compound & space group & system & expt. & theory & remark & result \\
\hline
scheelite-type SrMoO4 & I41/a & neutral Sr vacancy, 24-atom cell, from the pure elements & - & r²SCAN & - & formation energy E_f 11.88 eV \\
(111) Cs2SnI6 double perovskite surface & - & 20.9 Å film & - & GGA-PBE & - & average nearest-neighbor distance 3.189 Å; film thickness t from the outermost nuclear positions 17.30 Å; separation of the closest pair of atoms 2.898 Å \\
TiSi2O6 & C222, #21 & - & - & GGA-PBEsol & - & a-axis length 5.150 Å; unit-cell edge length b 9.424 Å; lattice constant c 5.818 Å \\
ordered Sn0.1Si0.4Ge0.5 & Cm, #8 & - & - & GGA-PBE & - & average bond length from Ge to its 4 closest atoms 2.476 Å \\
YScSi2O7 & C2 & neutral Si vacancy, 33-atom cell, from the pure elements & - & LDA & - & formation energy E_f 13.94 eV \\
SrN2 & I4/mmm & (110) surface, 13.6 Å film & - & GGA-PBE & - & density of states within about 0.2 eV of the Fermi energy 0.570 states/eV per atom \\
PbBr2 & P63mc & sheet, 3 layers & - & HSE06@PBE & doubtful & conduction band minimum below the vacuum level 4.03 eV \\
L12 Ni3Pt & Pm-3m, #221 & - & - & GGA-PBE & - & density of states within about 0.4 eV of the Fermi energy 1.502 states/eV per atom; spin polarization near the Fermi level -57.51 %; largest local magnetic moment (spin contribution) 0.729 μB; unscreened plasma energy averaged over polarisation directions 6.418 eV; direction-averaged ρλ 5.021 10⁻¹⁶ Ω m²; mixing energy relative to Ni and Pt in the Fm-3m structure -72.78 meV atom⁻¹ \\
Sn4SiGe5 & Imm2 & Sb substituting for Sn (site 2 of 4), 12.5% Sb & - & PW91 & - & density of states within about 0.4 eV of the Fermi energy 0.183 states/eV per atom \\
(001) Fe surface & Fm-3m, #225 & 15.3 Å film & - & GGA-PBEsol & doubtful & density of states within about 0.2 eV of the Fermi energy 1.892 states/eV per atom \\
(110) ordered Sc0.5In0.5N surface & P4/mmm, #123 & 4.5 Å film & - & HSE & - & E_vac − E_VBM 4.07 eV \\
Sn2Si5Ge7 & Imm2, #44 & - & - & GGA-PBE & - & calculated maximum gap around the Fermi energy 0.245 eV; calculated energy gap between occupied and unoccupied states 0.245 eV \\
Ta2VNbO10 & Amm2 & - & - & GGA-PBE & - & formation enthalpy -2.57 eV/atom \\
LaCu2Sn2 & P4/nmm & - & - & LDA & doubtful: it includes the strain energy of another functional's geometry & formation enthalpy -0.44 eV/atom \\
ordered Hf0.25Zr0.75S2 & P1, #1 & neutral F_i, 24-atom cell, from the pure elements & - & GGA-PBEsol & - & formation energy E_f -1.91 eV \\
HfTiO4 & P21 & (100) surface, 4.9 Å film & - & GGA-PBE & - & conduction band minimum below the vacuum level 4.65 eV \\
Ti3CN2 & Immm & (010) surface, 6.3 Å film & - & optB88-vdW & - & density of states within about 0.2 eV of the Fermi energy 0.313 states/eV per atom \\
(11-20) ZnSiN2 surface & R3m, #160 & 9.1 Å film & - & LDA & - & E_vac − E_VBM 5.64 eV \\
GaAlNP & Pmm2, #25 & neutral Va_P, under -0.5% of biaxial strain in the (001) plane ({001} on the underlying tetragonal axes), 32-atom cell, from the pure elements & - & GGA-PBE & - & formation energy E_f 1.18 eV \\
(100) PdNiGe surface & Pmn21, #31 & 3.9 Å film & - & GGA-PBEsol & - & specific surface energy 1.63 J m⁻² \\
W3MoSe3S3Te2 & Pm, #6 & - & - & PBE+D3(BJ) & - & formation enthalpy -0.57 eV/atom \\
α-Mg & - & - & volume = 23.79 Å³/atom (diffraction) & LDA & - & cell volume per atom 21.5 Å³/atom \\
3R-MoS2 & - & nanosheet, 3 layers & - & LDA & - & electron band mass 0.75 m₀ \\
(100) tetragonal ZrAl3 surface & - & 6.0 Å film & - & EAM (force field) & - & specific surface energy 1.03 J m⁻² \\
TiO2(B) & - & (110) face, 10.7 Å film & TiO2 (phase not stated): electron affinity = 4.8 eV (single crystal, (110) face, derived from measured work function minus bulk Fermi level depth, UPS and conductivity) & GGA-PBEsol & - & conduction band minimum below the vacuum level 4.54 eV \\
Lu2CaS4 & I41/amd, #141 & - & - & GGA-PBE & - & a-axis length 8.011 Å; lattice constant c 11.32 Å \\
GeGa2Te4 & - & nanosheet & - & GGA-PBE & - & density of states within about 0.4 eV of the Fermi energy 0.266 states/eV per atom \\
SnGeSi6O16 & C2 & - & - & HSE06@PBE & - & calculated bandgap energy 5.88 eV \\
hcp Li & P63/mmc, #194 & neutral Va_Li, 48-atom cell, from the pure elements & Li (bcc, Im-3m): vacancy formation energy = 0.48 eV & LDA & doubtful: it includes the strain energy of another functional's geometry & formation energy E_f 0.64 eV \\
(110) B3 MgO surface & - & 11.4 Å film & MgO (Fm-3m): ionisation energy = 6.7 eV (MIES) & MS2 & - & E_vac − E_VBM 5.56 eV \\
(110) half-Heusler MgCuBi surface & - & 6.7 Å film & - & PBE+D3(BJ) & doubtful: it includes the strain energy of another functional's geometry & specific surface energy 0.97 J m⁻² \\
(110) VNiSi surface & F-43m, #216 & 3.9 Å film & - & r²SCAN & - & workfunction 4.52 eV \\